rhombohedral Pb₄SnS₂Se₃ (R-3m, #166), (0001) in-plane biaxial strain of +1% by DFT-r2SCAN → lattice parameter a 4.332 Å, unit cell dimension c 51.99 Å, mass density 7.360 g/cm3, average nearest-neighbor distance 3.021 Å, distance from lead to the closest atom in its first coordination shell 3.008 Å, longest Pb bond length in the first coordination shell 3.090 Å
rutile VO₂ (P4₂/mnm, #136), 90° magnetic spiral by WC → E − E(FM start) 49.13 meV per V atom
monoclinic CdClI (C2/m, #12) by DFT (LDA) → calculated Eg^dir 2.344 eV
rhombohedral CuAlTe₂ (R3m, #160) by LAK → volume per atom 29.0 A^3/atom
triclinic AlPS₂Se₂ (P1, #1) by DFT-HSE06 → calculated Eg^dir 3.153 eV, directionally averaged hole effective mass (harmonic mean) 0.959 mₑ, G_Hill 15.47 GPa, modulus of elasticity (Hill average) 37.62 GPa, ν_VRH 0.216, aggregate compressional wave velocity VP 3.722 km/s
monoclinic ordered In₀.₁Ga₀.₁Al₀.₈As₀.₄P₀.₆ (Pm, #6), (001) in-plane biaxial strain of +0.75% by evGW@r²SCAN → calculated Eg^dir 2.154 eV
La2Pt2SiGe3 (Amm2), +1.5% uniaxial strain along [001] by DFT-r2SCAN → lattice parameter a 4.358 Å, lattice parameter b 4.403 Å, unit cell dimension c 17.42 Å, mass density 9.080 g/cm3, average nearest-neighbor distance 2.680 Å, distance from platinum to the closest atom in its first coordination shell 2.386 Å
monoclinic Zr₂W₃Ni (C2, #5), external pressure of 8 GPa by WC → calculated band gap Eg 0.00 eV
Au4CdHgBr8 (Amm2) by DFT-r2SCAN → mass density 6.519 g/cm3
hexagonal MnCo₃ (P-6m2, #187) by rVV10 (remark: doubtful) → magnetization M 0.79 μB per atom [observed: Co0.75Mn0.25 (alloy, Fm-3m): saturation moment per atom = 0.5 μB (magnetisation)]
tetragonal Ta₂WAl (P4/mmm, #123) by DFT-r2SCAN → ΔEf -0.15 eV/atom
monoclinic LaPtAu₂ (C2/c, #15), uniaxially strained by +2.4% along [100] by DFT-PBEsol → D(E) averaged from about 0.2 eV below to about 0.2 eV above EF 0.434 states/eV per atom, energy difference ΔE with respect to the unstrained lattice 2.791 meV per atom, stress along the uniaxial loading direction (positive for tension) 1.758 GPa
tetragonal MoRh₆Ga (P4/mmm, #123) by DFT-HSE06 → incompressibility 277 GPa
orthorhombic LaPdAl (Pnma, #62) by DFT-HSE06 → volume per atom 22.0 A^3/atom
PuSn2 (Cmmm) by optB86b-vdW (remark: doubtful: it includes the strain energy of another functional's geometry) → ΔEf -0.34 eV/atom
C4Br2F6Te (C2/c) by rVV10 → calculated Eg^dir 2.249 eV